DFT results

VP3 [Pnma] (spin-restricted) was studied in DFT (r2SCAN), where its formation energy equals -0.37 eV/atom.
Within DFT (r2SCAN), zirconium titanate (ZrTiO4) [I41/amd] is found to have a magnetic moment of 0.00 μB/atom.
ZrCu2SeS2 [Pmma] was studied in a calculation of effective masses (r2SCAN on HSE06's structure, without spin-orbit coupling), where its mean hole mass equals 0.47 mₑ, its density-of-states mass of the electrons equals 0.48 mₑ, its electron mass in the lightest direction equals 0.38 mₑ, its electron mass in the heaviest direction equals 0.59 mₑ, its electrons' distance to the next band at their edge equals 0.28 eV and its density-of-states mass of the holes equals 0.64 mₑ.
Within r2SCAN+rVV10, Ta2SrCl12 [I-42d] is found to have a magnetic moment of 0.00 μB/atom.
orthorhombic GeS [Pnma] was studied in DFT (r2SCAN), where its electronic permittivity equals 9.36, its lowest optical vibration equals 35 cm⁻¹, its highest vibration at Γ, with the longitudinal shift equals 343 cm⁻¹, its largest principal refractive index equals 3.13 and its mean Born charge of Ge equals 2.48 e. Experimentally, it has an electronic permittivity of 14.8 (along c).
LiLa2SbO6 [R-3] was studied in DFT (r2SCAN), where its magnetic moment equals 0.00 μB/atom.
Within r2SCAN+rVV10, Ni2Ba2S [R-3m] is found to have a density of 5.54 g/cm³, a cohesive energy of 4.27 eV/atom and a states at Fermi level of 0.076 per eV per atom.
BeNbC [P-6m2] was studied in DFT (r2SCAN), where its magnetic moment equals 0.00 μB/atom.
Within DFT (r2SCAN), TlPbSCl [Cmc21] is found to have a magnetic moment of 0.00 μB/atom.
InCdPt2La [I-4m2] was studied in DFT-PBEsol, where its density equals 11.58 g/cm³ and its states at Fermi level equals 0.57 per eV per atom.
Within anisotropic Eliashberg theory in PBEsol, Hf3NbC4 [Pm-3m] is found to have a superconducting temperature by anisotropic Eliashberg theory of 0.5 K.
rock-salt BaTe [Fm-3m] was studied in DFT (r2SCAN), where its formation energy equals -2.12 eV/atom. When BaTe (Fm-3m) is measured, the formation enthalpy is -266 kJ/mol (NaCl type (B1), 298 K).
Within DFT (r2SCAN), TiPt2Al3 [Pn-3m] is found to have a share of sunlight that a flat surface absorbs of 47 %, a plasmonic quality −ε1/ε2 at 633 nm of 0.00, a reflectance at 633 nm of 39 %, a transmittance of daylight through a film 10 nm thick of 27 %, a contrast of the reflectance between polarisations at 633 nm of 0 points and a ratio of the second-greatest to the greatest of the three principal plasma energies of 1.
Within anisotropic Eliashberg theory in r2SCAN, Pd2Tc3Li [P-6m2] is found to have a superconducting temperature by anisotropic Eliashberg theory in r2SCAN of 15.9 K.
NiMoN2 [R3m] was studied in DFT (r2SCAN), where its formation energy equals -0.30 eV/atom.
Within DFT-PBEsol, LaRhSiH [P4/nmm] is found to have a resistivity at 300 K of a square wire 8 nm wide of 57.2 μΩ cm.
ThZr2B6 [P6/mmm] was studied in DFT (r2SCAN), where its volume equals 11.3 Å³/atom.
Within DFT (r2SCAN), BaAuGe [P-6m2] is found to have a resistivity at 300 K of a square wire 8 nm wide in r2SCAN of 60.0 μΩ cm.
HgCaCl4 [P21/c] was studied in r2SCAN+rVV10, where its calculated least direct gap equals 2.54 eV.
RbCsCl2F2 [I4mm] was studied in DFT (r2SCAN), where its magnetic moment equals 0.00 μB/atom.
Within r2SCAN, from the optical spectrum, β-NiZn [Pm-3m] is found to have a plasma energy of the free electrons of 6.43 eV.
Within DFT (r2SCAN), Be2LiP2 [P-3m1] is found to have a formation energy of -0.43 eV/atom.
Within r2SCAN+rVV10, Sn3InCaSb3 [Pm-3m] is found to have a volume of 29.3 Å³/atom.
Within PBE0, sodium wolframate (Na2WO4) [C2/c] is found to have a volume of 12.8 Å³/atom. In experiments on Na2WO4 (Fd-3m), the volume is 13.59 Å³/atom (298 K, diffraction).